Crystal, Symmetry, Case, experimental value, Theory, Remark, Result
Ga2SnI6, R3, "sheet, 4 layers", -, HSE06+D3, -, ionization potential (IP) 6.18 eV
Bi3SeS3, P21/m, "(010) surface, 7.7 Å film", -, HSEsol, -, ionization potential (IP) 4.88 eV
ScRhPtIn, -, "(100) thin film, thickness ~11 Å, Cd replacing the outermost In atoms", -, HSE06 hybrid DFT, -, electron work function 3.90 eV
epsilon-indium(II) selenide, -, "lead on the selenium site (site 1 of 2), 1 out of 16", "undoped InSe (P-6m2): band gap 1.31 eV (4 K, near-band-edge photoluminescence peak)", HSE06 hybrid DFT, doubtful, calculated widest band gap in the vicinity of the Fermi level 0.203 eV
SrAuBiSe3, P21/m, -, -, DFT-LDA, doubtful: it includes the strain energy of another functional's geometry, heat of formation -0.82 eV atom⁻¹
Mo2RhPt, P4/mmm, -, -, r2SCAN+SOC, -, mean density of states in a window of roughly ±0.4 eV centred on EF 0.685 states/eV per atom
CaAlB3O7, Cmme, "Zn substituting for Al, 1 in 4", -, HSE06 hybrid DFT, -, calculated widest band gap in the vicinity of the Fermi level 5.768 eV; calculated ε(lowest unoccupied) − ε(highest occupied) 1.157 eV; net μ_spin per cell 1 μ_B; highest spin moment of any atom 0.213 μ_B
(010) Zr6N5O surface, C2/m, 14.5 Å slab, -, BLYP, -, mean density of states in a window of roughly ±0.2 eV centred on EF 0.510 states/eV per atom
(100) FePtCu2 surface, I-4m2, 7.4 Å slab, -, r2SCAN meta-GGA, -, electron work function 4.74 eV
RaGa2Br6, R3, "isolated sheet, number of layers: 1", -, rVV10, -, electron effective mass 0.96 mₑ
(100) Sr2GaSbP surface, P21/m, 20.9 Å slab, -, HSE06 hybrid DFT, "doubtful: the cells may differ in a second way, such as a distortion that only some of them made, so their differences needn't come from the stated change", electron work function 3.08 eV
Ga2Al2PSb2As, Pmm2, -, -, HSE06 hybrid DFT, -, harmonic mean of the directional hole effective masses 0.185 mₑ; enthalpy of mixing ΔH_mix from the Pmm2 end members Ga2Al2PAs3 and Ga2Al2PSb3 28.66 meV per atom
H2Cd2O3, P-3m1, -, -, HISS, -, calculated minimum vertical band gap 3.096 eV
YNbSn, P4/nmm, -, -, HISS, -, mean density of states in a window of roughly ±0.2 eV centred on EF 0.788 states/eV per atom
Pt9ZnIn2, P4/mmm, "Ag substituting for Pt (site 1 of 4), 1 in 18", -, DFT (PBEsol), -, unit-cell edge length a 3.977 Å; length of lattice vector c 11.78 Å; average nearest-neighbor distance at the 12-coordinate dopant site 2.766 Å; relative change in volume per atom 0.410 %
WO3, P-421m, "Re substituting for W, 1 in 8", -, HSE06 hybrid DFT, doubtful, net μ_spin per cell 0.500 μ_B; highest spin moment of any atom 0.119 μ_B